DFT results

3R-silver aluminium oxide was studied in r²SCAN+D4, where its calculated band gap Eg equals 1.87 eV. Experiment gives it a band gap of 3.2 eV (3-layer polytype, powder, diffuse reflectance).

LuCuOS (R-3m) was studied in DFT-PBEsol, where its C13 equals 82.70 GPa, its C33 equals 215.4 GPa, its C44 equals 62.14 GPa, its isotropic Poisson ratio (VRH) equals 0.304, its polycrystalline longitudinal elastic wave velocity vl equals 5.029 km s⁻¹ and its polycrystalline transverse sound velocity equals 2.668 km s⁻¹.

Al₂BNP₂ (Cm) was studied in optPBE-vdW, where its calculated band gap Eg equals 0.56 eV.

TiRuCuSn (I-4m2) was studied in DFT-PBEsol, where its Debye temperature ΘD from the average sound velocity equals 254.0 K.

Within GFN1-xTB (tight binding), C₂GeSi₂ (R-3m) is found to have an atomic volume of 14.8 A^3/atom.

Within DFT-HSE06, CaRh₂O₆ (P-31m) (remark: doubtful: the result may have an error that comes from the set-up or the analysis; without LO-TO splitting) is found to have a highest Γ-point phonon frequency of 894 cm^-1.

Within DFT-r2SCAN, Lu₂N (P-3m1) is found to have an atomic volume of 18.8 A^3/atom.

Within DFT-r2SCAN, AlAg₂ (I4/mmm) is found to have a theoretical density of 8.221 g/cc, a mean nearest-neighbour distance of 2.725 Å and a mean bond length between the Ag site and its 14 nearest neighbours of 2.961 Å. As measured, AlAg2 (Mg type (hP2), P63/mmc) has a density of 8.12 g/cm³.